Relaxed structures from a DFT study of Mn on B's site in BN (F-43m)

They can include metastable forms and reference structures, such as a clean host or a free molecule. Learned potentials proposed many of the starting structures, and made any amorphous part.

A periodic cell (B63MnN64, charge +2, net moment 2 μB), relaxed in DD-RSH-CAM:
128
Lattice="-7.2194 0 7.2194 0 7.2194 7.2194 -7.2194 7.2194 0" pbc="T T T"
B -1.853 1.852 0.016
B -3.61 3.61 0.007
B -5.366 5.366 0.017
Mn -7.219 7.219 0.024
B -3.62 1.812 1.813
B -5.407 3.6 1.813
B -1.812 3.618 1.813
B -3.6 5.406 1.813
B -1.858 0.019 1.855
B -0.019 1.857 1.856
B -7.201 5.361 1.856
B -5.362 7.199 1.855
N -2.71 2.709 2.707
N -4.51 4.51 2.707
N -6.315 6.314 2.709
N -8.124 8.123 2.709
B -3.611 0.009 3.612
B -5.408 1.812 3.601
B -1.814 1.813 3.619
B -7.211 3.607 3.612
B -3.609 3.609 3.611
B -0.008 3.611 3.612
B -9.024 5.413 3.623
B -5.406 5.405 3.62
B -1.812 5.406 3.601
B -7.219 7.219 3.624
B -3.608 7.21 3.611
B -5.414 9.025 3.623
N -4.51 2.708 4.508
N -6.314 4.511 4.51
N -2.709 4.51 4.509
N -8.121 6.317 4.512
N -4.512 6.314 4.51
N -9.927 8.124 4.51
N -6.317 8.121 4.512
N -8.124 9.926 4.51
B -5.368 0.02 5.367
B -3.6 1.813 5.407
B -7.2 1.851 5.366
B -9.025 3.619 5.416
B -5.407 3.618 5.407
B -1.812 3.6 5.406
B -10.819 5.413 5.417
B -7.216 5.416 5.417
B -3.62 5.406 5.407
B -0.02 5.367 5.366
B -9.022 7.222 5.417
B -5.417 7.216 5.418
B -1.851 7.198 5.367
B -7.222 9.022 5.418
B -3.619 9.024 5.417
B -5.414 10.819 5.416
N -6.314 2.711 6.313
N -8.122 4.513 6.316
N -4.512 4.511 6.312
N -9.925 6.317 6.315
N -6.317 6.316 6.316
N -2.712 6.313 6.312
N -11.726 8.124 6.312
N -8.122 8.121 6.315
N -4.513 8.121 6.316
N -9.926 9.926 6.312
N -6.317 9.925 6.316
N -8.125 11.727 6.313
B -5.363 1.855 7.196
B -7.219 3.623 7.219
B -3.61 3.608 7.208
B -9.022 5.417 7.223
B -5.417 5.416 7.217
B -1.856 5.364 7.197
B -10.815 7.219 7.219
B -7.219 7.219 7.22
B -3.624 7.218 7.219
B -9.022 9.021 7.217
B -5.417 9.021 7.223
B -7.22 10.814 7.219
N -8.123 2.711 8.122
N -9.926 4.511 8.123
N -6.317 4.512 8.12
N -11.727 6.314 8.122
N -8.122 6.316 8.12
N -4.513 6.316 8.12
N -9.925 8.121 8.12
N -6.317 8.121 8.121
N -2.712 8.123 8.122
N -11.716 9.941 8.125
N -8.122 9.925 8.12
N -4.512 9.927 8.122
N -9.942 11.715 8.124
N -6.315 11.727 8.122
N -13.419 8.237 8.229
N -8.239 13.42 8.229
B -5.414 3.622 9.027
B -7.222 5.416 9.022
B -3.622 5.414 9.027
B -9.022 7.216 9.022
B -5.417 7.221 9.023
B -10.816 9.024 9.027
B -7.217 9.021 9.022
B -9.024 10.816 9.027
N -8.124 4.511 9.925
N -9.926 6.313 9.925
N -6.317 6.317 9.924
N -11.717 8.122 9.94
N -8.122 8.121 9.924
N -4.512 8.124 9.926
N -13.536 9.941 9.94
N -9.926 9.926 9.926
N -6.314 9.926 9.925
N -11.731 11.732 9.926
N -8.121 11.716 9.94
N -9.941 13.535 9.941
B -5.414 5.414 10.819
B -7.22 7.219 10.815
B -9.024 9.024 10.819
B -10.829 10.828 10.832
N -8.124 6.314 11.725
N -9.938 8.122 11.718
N -6.314 8.124 11.725
N -11.732 9.925 11.733
N -8.123 9.937 11.718
N -13.536 11.72 11.718
N -9.926 11.732 11.732
N -11.72 13.535 11.719
N -8.219 8.218 13.43
N -13.438 13.439 13.43
N -9.938 9.938 13.538
N -11.721 11.72 13.537

A periodic cell (B63MnN64), relaxed in DD-RSH-CAM:
128
Lattice="-7.2194 0 7.2194 0 7.2194 7.2194 -7.2194 7.2194 0" pbc="T T T"
Mn -7.219 7.219 0.006
B -3.611 1.805 1.806
B -5.414 3.607 1.806
B -1.805 3.611 1.806
B -3.608 5.413 1.806
N -2.707 2.706 2.706
N -4.513 4.511 2.706
N -6.319 6.318 2.709
N -8.12 8.119 2.709
B -5.414 1.804 3.609
B -3.61 3.609 3.61
B -9.028 5.411 3.619
B -5.414 5.413 3.612
B -1.805 5.414 3.609
B -7.219 7.219 3.612
B -3.609 7.221 3.611
B -9.025 9.024 3.612
B -5.411 9.027 3.618
N -4.512 2.707 4.511
N -6.317 4.512 4.512
N -2.707 4.511 4.511
N -8.122 6.316 4.512
N -4.513 6.317 4.511
N -9.926 8.121 4.511
N -6.316 8.122 4.512
N -8.121 9.925 4.512
B -9.028 3.617 5.413
B -5.414 3.611 5.415
B -10.821 5.411 5.412
B -7.219 5.414 5.416
B -3.611 5.413 5.414
B -9.024 7.219 5.416
B -5.415 7.218 5.416
B -10.827 9.024 5.415
B -7.22 9.023 5.416
B -3.617 9.027 5.412
B -9.024 10.827 5.415
B -5.411 10.821 5.412
N -6.318 2.709 6.317
N -8.122 4.513 6.315
N -4.512 4.512 6.315
N -9.925 6.316 6.316
N -6.317 6.316 6.316
N -2.71 6.318 6.317
N -11.729 8.12 6.317
N -8.122 8.121 6.316
N -4.514 8.122 6.315
N -9.926 9.926 6.315
N -6.316 9.925 6.315
N -8.12 11.728 6.317
B -7.219 3.611 7.22
B -9.024 5.415 7.221
B -5.415 5.414 7.22
B -10.828 7.219 7.22
B -7.219 7.219 7.22
B -3.611 7.219 7.22
B -9.024 9.024 7.22
B -5.415 9.023 7.221
B -12.603 9.055 7.237
B -10.829 10.828 7.223
B -7.22 10.826 7.22
B -9.055 12.602 7.237
N -8.12 2.71 8.119
N -9.926 4.512 8.121
N -6.316 4.513 8.121
N -11.728 6.318 8.119
N -8.121 6.317 8.12
N -4.513 6.316 8.121
N -9.925 8.122 8.121
N -6.317 8.12 8.121
N -2.711 8.12 8.119
N -11.711 9.946 8.124
N -8.123 9.925 8.121
N -4.513 9.925 8.12
N -9.947 11.711 8.124
N -6.319 11.728 8.118
N -13.419 8.239 8.238
N -8.239 13.418 8.239
B -5.411 3.617 9.029
B -7.22 5.415 9.024
B -3.618 5.411 9.029
B -9.024 7.219 9.025
B -5.415 7.219 9.025
B -10.821 9.027 9.029
B -7.219 9.023 9.024
B -9.028 10.821 9.029
B -12.601 7.237 9.057
B -14.42 9.056 9.057
B -7.238 12.6 9.057
B -9.056 14.42 9.057
N -8.122 4.513 9.925
N -9.926 6.316 9.925
N -6.317 6.316 9.924
N -11.711 8.123 9.946
N -8.122 8.122 9.924
N -4.513 8.121 9.925
N -13.535 9.947 9.946
N -9.927 9.926 9.926
N -6.317 9.925 9.925
N -11.731 11.73 9.926
N -8.124 11.71 9.946
N -9.947 13.534 9.946
B -5.411 5.411 10.822
B -7.219 7.219 10.828
B -9.027 9.027 10.822
B -14.436 10.829 10.83
B -10.829 10.828 10.83
B -7.222 10.828 10.83
B -10.829 14.435 10.83
N -8.12 6.318 11.727
N -9.946 8.124 11.711
N -6.318 8.12 11.727
N -11.731 9.926 11.73
N -8.124 9.946 11.71
N -13.534 11.711 11.71
N -9.927 11.73 11.73
N -11.712 13.533 11.711
B -9.055 7.238 12.604
B -7.239 9.055 12.603
B -14.419 12.602 12.603
B -12.603 14.419 12.604
N -8.238 8.238 13.419
N -13.42 13.419 13.419
N -9.947 9.946 13.534
N -11.711 11.711 13.534
B -9.056 9.056 14.418
B -10.829 10.829 14.436
B -12.601 12.601 14.418

A periodic cell (B63MnN64, charge -1, net moment 5 μB), relaxed in DD-RSH-CAM:
128
Lattice="-7.2194 0 7.2194 0 7.2194 7.2194 -7.2194 7.2194 0" pbc="T T T"
Mn -7.219 7.219 0.001
N -2.706 2.706 2.705
N -4.513 4.513 2.705
N -6.32 6.32 2.709
N -8.118 8.117 2.71
B -3.61 3.609 3.61
B -5.418 5.417 3.609
B -7.219 7.218 3.608
B -9.021 9.021 3.609
N -4.513 2.706 4.511
N -6.317 4.512 4.511
N -2.707 4.512 4.511
N -8.122 6.316 4.514
N -4.513 6.316 4.511
N -9.926 8.121 4.511
N -6.316 8.122 4.514
N -8.122 9.926 4.511
B -5.417 3.608 5.418
B -7.219 5.413 5.415
B -3.608 5.417 5.418
B -9.025 7.219 5.415
B -5.413 7.219 5.415
B -10.83 9.021 5.418
B -7.219 9.024 5.415
B -9.021 10.83 5.418
N -6.32 2.711 6.319
N -8.122 4.514 6.315
N -4.512 4.512 6.316
N -9.924 6.316 6.315
N -6.317 6.317 6.316
N -2.711 6.32 6.319
N -11.728 8.118 6.319
N -8.121 8.121 6.317
N -4.515 8.122 6.315
N -9.926 9.926 6.316
N -6.316 9.923 6.315
N -8.118 11.727 6.319
B -7.219 3.607 7.22
B -9.025 5.413 7.22
B -5.413 5.413 7.22
B -10.831 7.219 7.22
B -7.219 7.219 7.22
B -3.608 7.218 7.22
B -9.025 9.025 7.22
B -5.413 9.025 7.221
B -10.829 10.828 7.229
B -7.219 10.831 7.221
B -12.605 9.053 7.257
B -9.053 12.604 7.257
N -8.118 2.711 8.117
N -9.926 4.512 8.121
N -6.316 4.514 8.121
N -11.728 6.32 8.117
N -8.121 6.317 8.12
N -4.515 6.316 8.121
N -9.924 8.122 8.121
N -6.318 8.121 8.12
N -2.711 8.117 8.117
N -8.123 9.923 8.121
N -4.512 9.926 8.121
N -11.702 9.955 8.123
N -9.956 11.702 8.123
N -6.321 11.727 8.117
N -13.369 8.289 8.289
N -8.289 13.368 8.289
B -9.021 3.608 9.022
B -10.83 5.417 9.022
B -7.219 5.413 9.026
B -9.025 7.219 9.026
B -5.413 7.219 9.026
B -10.822 9.029 9.031
B -7.219 9.025 9.026
B -3.608 9.021 9.022
B -12.628 10.836 9.031
B -9.03 10.821 9.031
B -5.418 10.829 9.022
B -10.836 12.628 9.031
B -12.605 7.257 9.054
B -14.401 9.052 9.054
B -7.257 12.605 9.054
B -9.052 14.401 9.054
N -8.122 4.512 9.925
N -9.926 6.316 9.925
N -6.316 6.316 9.923
N -8.122 8.122 9.923
N -4.512 8.121 9.925
N -9.927 9.926 9.927
N -6.317 9.926 9.925
N -11.731 11.731 9.927
N -11.701 8.123 9.955
N -13.535 9.956 9.955
N -8.124 11.701 9.955
N -9.956 13.534 9.955
B -9.021 5.417 10.831
B -10.829 7.228 10.83
B -7.219 7.219 10.832
B -12.628 9.029 10.837
B -9.029 9.029 10.823
B -5.417 9.02 10.831
B -14.43 10.828 10.83
B -10.829 10.829 10.83
B -7.228 10.829 10.83
B -12.629 12.628 10.824
B -9.03 12.628 10.837
B -10.829 14.429 10.83
N -8.119 6.32 11.726
N -9.956 8.123 11.701
N -6.32 8.118 11.726
N -11.731 9.927 11.73
N -8.123 9.955 11.701
N -13.535 11.701 11.701
N -9.927 11.73 11.73
N -11.702 13.534 11.701
B -9.052 7.256 12.606
B -10.836 9.029 12.63
B -7.257 9.052 12.606
B -12.628 10.822 12.63
B -9.03 10.835 12.63
B -14.401 12.605 12.606
B -10.822 12.628 12.63
B -12.606 14.4 12.606
N -8.289 8.289 13.368
N -13.369 13.368 13.368
N -9.956 9.955 13.534
N -11.702 11.701 13.534
B -9.052 9.052 14.402
B -10.829 10.828 14.43
B -12.606 12.605 14.401

A periodic cell (B63MnN64, charge -2, net moment 4 μB), relaxed in DD-RSH-CAM with forces of up to 0.14 eV/Å left:
128
Lattice="-7.2194 0 7.2194 0 7.2194 7.2194 -7.2194 7.2194 0" pbc="T T T"
Mn 0 -0.001 0
N -2.706 2.706 2.704
N -4.513 4.513 2.704
N -6.319 6.319 2.711
N -8.12 8.118 2.711
B -3.61 3.609 3.609
B -5.418 5.417 3.608
B -7.219 7.219 3.606
B -9.021 9.021 3.607
N -4.513 2.705 4.512
N -6.317 4.512 4.512
N -2.706 4.513 4.512
N -8.123 6.316 4.513
N -4.513 6.316 4.512
N -9.925 8.121 4.512
N -6.316 8.122 4.512
N -8.122 9.925 4.512
B -5.418 3.608 5.423
B -7.22 5.413 5.417
B -3.609 5.418 5.423
B -9.025 7.218 5.417
B -5.413 7.219 5.417
B -10.829 9.02 5.423
B -7.218 9.024 5.417
B -9.02 10.829 5.423
N -6.32 2.714 6.319
N -8.124 4.513 6.314
N -4.513 4.512 6.316
N -9.925 6.314 6.314
N -6.318 6.316 6.316
N -2.712 6.32 6.318
N -11.726 8.117 6.318
N -8.121 8.121 6.316
N -4.514 8.123 6.314
N -9.926 9.926 6.316
N -6.315 9.924 6.314
N -8.118 11.723 6.319
B -7.22 3.607 7.218
B -9.025 5.413 7.218
B -5.413 5.413 7.219
B -10.831 7.219 7.218
B -7.219 7.219 7.219
B -3.607 7.218 7.218
B -9.026 9.024 7.219
B -5.414 9.024 7.218
B -10.829 10.828 7.225
B -7.218 10.831 7.219
B -12.612 9.048 7.251
B -9.046 12.608 7.252
N -8.119 2.713 8.118
N -9.926 4.513 8.121
N -6.315 4.513 8.122
N -11.727 6.32 8.118
N -8.121 6.317 8.12
N -4.514 6.315 8.121
N -9.925 8.122 8.121
N -6.317 8.121 8.12
N -2.712 8.118 8.118
N -8.123 9.924 8.122
N -4.513 9.925 8.121
N -11.701 9.954 8.123
N -9.957 11.703 8.123
N -6.319 11.724 8.118
N -13.373 8.29 8.286
N -8.285 13.367 8.286
B -9.019 3.609 9.024
B -10.829 5.418 9.025
B -7.218 5.413 9.028
B -9.025 7.22 9.028
B -5.414 7.217 9.028
B -10.822 9.029 9.033
B -7.221 9.025 9.028
B -3.609 9.019 9.025
B -12.628 10.834 9.034
B -9.03 10.823 9.034
B -5.419 10.828 9.025
B -10.835 12.628 9.033
B -12.611 7.255 9.051
B -14.404 9.049 9.051
B -7.253 12.608 9.051
B -9.047 14.402 9.051
N -8.121 4.514 9.925
N -9.925 6.317 9.924
N -6.316 6.315 9.923
N -8.123 8.123 9.924
N -4.513 8.12 9.924
N -9.927 9.927 9.927
N -6.317 9.924 9.925
N -11.731 11.73 9.927
N -11.705 8.123 9.953
N -13.535 9.953 9.955
N -8.123 11.704 9.955
N -9.953 13.534 9.953
B -9.02 5.419 10.829
B -10.831 7.226 10.827
B -7.219 7.219 10.831
B -12.628 9.03 10.835
B -9.029 9.029 10.823
B -5.418 9.019 10.828
B -14.432 10.827 10.827
B -10.829 10.828 10.829
B -7.226 10.83 10.827
B -12.629 12.628 10.823
B -9.029 12.627 10.835
B -10.827 14.431 10.827
N -8.119 6.32 11.726
N -9.956 8.122 11.701
N -6.319 8.117 11.726
N -11.731 9.927 11.731
N -8.122 9.956 11.699
N -13.536 11.7 11.699
N -9.927 11.73 11.731
N -11.701 13.535 11.7
B -9.048 7.255 12.614
B -10.834 9.03 12.632
B -7.254 9.05 12.614
B -12.629 10.824 12.631
B -9.029 10.833 12.631
B -14.403 12.607 12.613
B -10.824 12.627 12.632
B -12.61 14.402 12.614
N -8.29 8.295 13.368
N -13.368 13.362 13.368
N -9.957 9.956 13.534
N -11.701 11.701 13.534
B -9.049 9.051 14.401
B -10.829 10.828 14.431
B -12.609 12.606 14.401

A periodic cell (B63MnN64, charge -4, net moment 2 μB), relaxed in DD-RSH-CAM:
128
Lattice="-7.2194 0 7.2194 0 7.2194 7.2194 -7.2194 7.2194 0" pbc="T T T"
N -2.705 2.705 2.704
N -4.514 4.513 2.704
N -6.32 6.319 2.714
N -8.119 8.119 2.714
B -3.61 3.609 3.608
B -5.421 5.421 3.611
B -7.219 7.219 3.61
B -9.017 9.017 3.611
N -4.513 2.706 4.511
N -6.317 4.512 4.512
N -2.706 4.512 4.511
N -8.124 6.314 4.512
N -4.513 6.317 4.512
N -9.926 8.121 4.511
N -6.315 8.123 4.512
N -8.121 9.925 4.512
B -5.419 3.609 5.423
B -7.22 5.413 5.414
B -3.609 5.419 5.423
B -9.026 7.218 5.414
B -5.413 7.22 5.414
B -10.83 9.019 5.423
B -7.219 9.024 5.414
B -9.019 10.829 5.423
N -6.32 2.715 6.318
N -8.123 4.514 6.314
N -4.512 4.512 6.314
N -9.924 6.315 6.314
N -6.317 6.316 6.316
N -2.715 6.319 6.318
N -11.724 8.119 6.318
N -8.122 8.121 6.316
N -4.515 8.123 6.314
N -9.926 9.926 6.314
N -6.316 9.923 6.314
N -8.119 11.722 6.318
B -7.22 3.608 7.221
B -9.025 5.413 7.219
B -5.411 5.41 7.222
B -10.83 7.218 7.221
B -7.219 7.219 7.22
B -3.609 7.221 7.221
B -9.028 9.027 7.221
B -5.414 9.024 7.22
B -10.829 10.828 7.226
B -7.218 10.829 7.221
B -12.615 9.043 7.254
B -9.043 12.614 7.254
N -8.119 2.715 8.117
N -9.925 4.513 8.12
N -6.316 4.514 8.122
N -11.723 6.319 8.117
N -8.121 6.317 8.12
N -4.514 6.315 8.122
N -9.924 8.122 8.122
N -6.318 8.12 8.12
N -2.715 8.118 8.117
N -8.123 9.923 8.122
N -4.513 9.925 8.12
N -11.702 9.956 8.122
N -9.956 11.701 8.122
N -6.32 11.723 8.117
N -13.369 8.289 8.289
N -8.289 13.368 8.289
B -9.018 3.61 9.021
B -10.829 5.421 9.021
B -7.219 5.411 9.029
B -12.621 7.25 9.041
B -9.027 7.219 9.029
B -5.412 7.218 9.028
B -14.408 9.037 9.041
B -10.824 9.03 9.032
B -7.219 9.027 9.028
B -3.61 9.017 9.021
B -12.628 10.834 9.032
B -9.03 10.823 9.032
B -5.421 10.828 9.021
B -10.834 12.627 9.032
B -7.25 12.621 9.041
B -9.037 14.407 9.042
N -8.123 4.513 9.924
N -9.926 6.316 9.924
N -6.316 6.315 9.924
N -8.123 8.123 9.924
N -4.512 8.121 9.924
N -9.927 9.926 9.927
N -6.316 9.925 9.925
N -11.731 11.73 9.927
N -11.701 8.122 9.954
N -13.535 9.956 9.954
N -8.123 11.701 9.954
N -9.956 13.534 9.954
B -9.019 5.42 10.831
B -10.83 7.226 10.83
B -7.219 7.219 10.833
B -12.628 9.029 10.833
B -9.029 9.029 10.827
B -5.42 9.018 10.83
B -14.431 10.828 10.83
B -10.829 10.828 10.831
B -7.227 10.83 10.83
B -12.629 12.628 10.826
B -9.03 12.628 10.833
B -10.828 14.431 10.83
N -8.119 6.319 11.723
N -9.958 8.123 11.7
N -6.319 8.119 11.723
N -11.73 9.927 11.73
N -8.122 9.957 11.7
N -13.535 11.699 11.7
N -9.928 11.73 11.73
N -11.7 13.534 11.7
B -9.044 7.253 12.616
B -10.833 9.029 12.632
B -7.253 9.043 12.617
B -12.628 10.824 12.632
B -9.03 10.833 12.632
B -14.405 12.614 12.617
B -10.824 12.628 12.632
B -12.614 14.404 12.616
N -8.292 8.291 13.364
N -13.366 13.366 13.364
N -9.956 9.957 13.535
N -11.701 11.701 13.535
Mn -7.219 7.219 14.432
B -9.038 9.037 14.409
B -10.829 10.829 14.431
B -12.62 12.62 14.409

A periodic cell (B63MnN64, charge -3, net moment 3 μB), relaxed in DD-RSH-CAM with forces of up to 0.12 eV/Å left:
128
Lattice="-7.2194 0 7.2194 0 7.2194 7.2194 -7.2194 7.2194 0" pbc="T T T"
Mn -0.001 0.003 0.003
N -2.705 2.706 2.704
N -4.513 4.513 2.704
N -6.32 6.319 2.709
N -8.119 8.118 2.712
B -3.609 3.61 3.609
B -5.42 5.416 3.609
B -7.22 7.222 3.608
B -9.019 9.017 3.611
B -5.41 9.028 3.617
N -4.514 2.705 4.512
N -6.317 4.513 4.511
N -2.706 4.513 4.511
N -8.122 6.316 4.513
N -4.514 6.317 4.511
N -9.925 8.121 4.511
N -6.316 8.122 4.512
N -8.121 9.926 4.512
B -5.418 3.613 5.421
B -7.221 5.411 5.415
B -3.608 5.416 5.421
B -9.025 7.22 5.414
B -5.413 7.222 5.415
B -10.828 9.017 5.421
B -7.219 9.022 5.414
B -9.02 10.832 5.421
N -6.32 2.716 6.318
N -8.124 4.514 6.314
N -4.511 4.513 6.316
N -9.924 6.314 6.314
N -6.317 6.317 6.316
N -2.714 6.32 6.318
N -11.722 8.118 6.317
N -8.121 8.121 6.316
N -4.514 8.124 6.314
N -9.925 9.926 6.316
N -6.315 9.924 6.314
N -8.118 11.723 6.318
B -7.22 3.611 7.222
B -9.025 5.411 7.219
B -5.413 5.41 7.222
B -10.83 7.22 7.22
B -7.219 7.221 7.221
B -3.608 7.223 7.222
B -9.027 9.023 7.221
B -5.414 9.023 7.22
B -10.83 10.83 7.228
B -7.217 10.832 7.221
B -12.613 9.042 7.252
B -9.05 12.604 7.255
N -8.118 2.715 8.117
N -9.926 4.513 8.12
N -6.315 4.514 8.122
N -11.726 6.319 8.117
N -8.121 6.317 8.12
N -4.514 6.315 8.121
N -9.925 8.123 8.122
N -6.317 8.121 8.12
N -2.715 8.117 8.119
N -8.123 9.924 8.121
N -4.513 9.926 8.12
N -11.703 9.955 8.121
N -9.957 11.7 8.123
N -6.319 11.725 8.118
N -13.366 8.29 8.286
N -8.29 13.363 8.282
B -9.017 3.612 9.021
B -10.829 5.417 9.021
B -7.218 5.41 9.027
B -9.025 7.222 9.027
B -5.412 7.22 9.027
B -12.611 7.258 9.047
B -14.407 9.038 9.041
B -10.824 9.029 9.031
B -7.22 9.023 9.027
B -3.61 9.016 9.021
B -12.627 10.836 9.032
B -9.03 10.825 9.032
B -5.419 10.83 9.022
B -10.835 12.625 9.032
B -7.256 12.608 9.045
B -9.04 14.408 9.04
N -8.121 4.514 9.925
N -9.925 6.317 9.924
N -6.315 6.315 9.924
N -8.123 8.123 9.924
N -4.513 8.12 9.924
N -9.927 9.927 9.927
N -6.317 9.925 9.924
N -11.731 11.73 9.927
N -11.703 8.123 9.955
N -13.535 9.953 9.955
N -8.124 11.703 9.956
N -9.954 13.534 9.955
B -9.02 5.417 10.831
B -10.83 7.229 10.83
B -7.218 7.221 10.832
B -9.029 9.028 10.826
B -5.419 9.016 10.829
B -14.43 10.828 10.829
B -10.829 10.831 10.832
B -7.227 10.832 10.831
B -12.629 12.626 10.826
B -9.031 12.626 10.837
B -10.827 14.432 10.831
N -8.119 6.319 11.725
N -9.957 8.123 11.7
N -6.319 8.118 11.724
N -11.731 9.927 11.731
N -8.121 9.955 11.701
N -13.536 11.701 11.7
N -9.928 11.73 11.731
N -11.704 13.536 11.701
B -9.049 7.258 12.611
B -10.834 9.028 12.631
B -7.253 9.041 12.616
B -12.628 10.826 12.63
B -9.03 10.834 12.63
B -14.403 12.606 12.613
B -10.825 12.626 12.63
B -12.614 14.407 12.618
N -8.294 8.29 13.365
N -13.369 13.363 13.37
N -9.956 9.956 13.535
N -11.7 11.701 13.534
B -9.041 9.038 14.41
B -10.827 10.83 14.431
B -12.614 12.609 14.406

A periodic cell (B63MnN64, net moment 2 μB), relaxed in DD-RSH-CAM:
128
Lattice="-7.2194 0 7.2194 0 7.2194 7.2194 -7.2194 7.2194 0" pbc="T T T"
B -3.615 1.805 1.811
B -5.413 3.603 1.812
B -1.806 3.615 1.811
B -3.604 5.413 1.811
N -2.708 2.708 2.71
N -4.511 4.51 2.71
N -6.318 6.317 2.706
N -8.12 8.12 2.706
B -5.416 1.802 3.619
B -3.61 3.609 3.614
B -9.025 5.412 3.612
B -5.414 5.414 3.612
B -1.803 5.416 3.619
B -7.219 7.219 3.609
B -3.615 7.223 3.607
B -9.024 9.023 3.612
B -5.413 9.025 3.612
B -7.216 10.823 3.607
N -4.513 2.706 4.516
N -6.318 4.513 4.511
N -2.706 4.512 4.516
N -8.122 6.316 4.511
N -4.514 6.317 4.511
N -9.924 8.121 4.511
N -6.317 8.121 4.51
N -8.121 9.924 4.511
B -9.033 3.621 5.412
B -5.416 3.613 5.416
B -10.816 5.404 5.413
B -7.22 5.415 5.416
B -3.613 5.416 5.416
B -9.023 7.218 5.416
B -5.416 7.219 5.416
B -10.826 9.022 5.416
B -7.219 9.022 5.416
B -3.622 9.033 5.412
B -9.023 10.825 5.416
B -5.405 10.816 5.412
N -6.322 2.713 6.319
N -8.124 4.515 6.316
N -4.513 4.513 6.316
N -9.923 6.314 6.316
N -6.318 6.318 6.317
N -2.713 6.322 6.319
N -11.725 8.116 6.319
N -8.121 8.12 6.317
N -4.516 8.124 6.316
N -9.925 9.925 6.316
N -6.315 9.923 6.316
N -8.116 11.725 6.319
B -7.224 3.614 7.224
B -9.024 5.414 7.224
B -5.416 5.416 7.221
B -10.823 7.214 7.224
B -7.219 7.219 7.222
B -3.615 7.223 7.224
B -9.022 9.022 7.221
B -5.415 9.024 7.224
B -12.607 9.051 7.237
B -10.829 10.828 7.222
B -7.215 10.823 7.224
B -3.61 10.828 7.218
B -9.051 12.605 7.237
N -8.128 2.717 8.122
N -9.926 4.513 8.126
N -6.317 4.514 8.123
N -11.721 6.31 8.122
N -8.121 6.317 8.124
N -4.515 6.317 8.123
N -9.923 8.121 8.123
N -6.318 8.12 8.124
N -2.718 8.127 8.122
N -11.714 9.943 8.122
N -8.121 9.923 8.123
N -4.513 9.925 8.126
N -9.944 11.714 8.122
N -6.311 11.72 8.123
N -13.436 8.222 8.222
N -8.222 13.435 8.222
B -5.413 3.615 9.027
B -7.221 5.415 9.029
B -3.616 5.412 9.027
B -12.61 7.229 9.046
B -9.023 7.218 9.029
B -5.416 7.22 9.029
B -14.429 9.048 9.046
B -10.823 9.025 9.027
B -7.218 9.022 9.029
B -9.025 10.823 9.027
B -7.229 12.609 9.046
B -9.048 14.428 9.047
N -8.122 4.515 9.932
N -9.923 6.316 9.932
N -6.316 6.316 9.929
N -11.717 8.121 9.938
N -8.122 8.122 9.929
N -4.515 8.121 9.932
N -13.537 9.94 9.937
N -9.927 9.927 9.923
N -6.317 9.923 9.932
N -11.731 11.73 9.923
N -8.121 11.717 9.937
N -9.94 13.536 9.938
B -7.219 7.219 10.837
B -9.03 9.03 10.822
B -10.829 10.829 10.827
B -7.223 10.833 10.827
B -12.628 12.627 10.822
B -10.824 14.434 10.827
N -8.114 6.324 11.746
N -9.955 8.127 11.706
N -6.325 8.113 11.746
N -11.733 9.925 11.726
N -8.127 9.954 11.706
N -13.531 11.703 11.706
N -9.925 11.732 11.726
N -11.703 13.53 11.706
B -9.072 7.253 12.609
B -7.252 9.071 12.609
B -14.406 12.585 12.609
B -12.586 14.404 12.609
N -8.3 8.299 13.422
N -13.358 13.358 13.422
N -9.961 9.961 13.537
N -11.696 11.696 13.537
Mn -7.219 7.219 14.341
B -9.078 9.078 14.425
B -12.58 12.579 14.425
